Computed values

Sc₃TaZn₃ (space group R3m) by DFT (r2SCAN) -> volume 19.1 Å³/atom
cubic Laves phase HfCr₂ by r2SCAN+rVV10 -> volume 14.5 Å³/atom
Nb₄CoSi (space group I422) by DFT (r2SCAN) -> volume 15.9 Å³/atom
Al₅As₃Se₃ (space group Cm) by DFT (r2SCAN) -> volume 23.9 Å³/atom
zinc blende beryllium oxide by DFT (r2SCAN) -> volume 6.9 Å³/atom [experiment: BeO (P63mc): volume = 6.90 Å³/atom (diffraction)]
BiZr₂O₂ (space group I4/mmm) by DFT (r2SCAN) -> volume 16.3 Å³/atom
SiSeS (space group C2/m) by r2SCAN+rVV10 -> volume 26.3 Å³/atom
Mg₂Si₂AsP₃ (space group C2) by r2SCANh -> volume 21.4 Å³/atom